First-principles data

Q: What does r2SCAN give for trigonal Li5(CN2)N (P3m1)?
A: The cell volume per atom is 9.6 Å^3/atom.

Q: What does vdW-DF-cx give for As2S3 (R3c)?
A: The cell volume per atom is 24.6 Å^3/atom.
As measured, As2S3 (P21/c) has a volume of 23.14 Å³/atom (diffraction).

Q: What does r2SCAN+U give for monoclinic Na2Fe2MoO5 (P2_1)?
A: The cell volume per atom is 11.0 Å^3/atom.

Task: estimate the r2SCAN result for orthorhombic Ti2Si3O10 (Fdd2).
Answer: cell volume per atom 12.1 Å^3/atom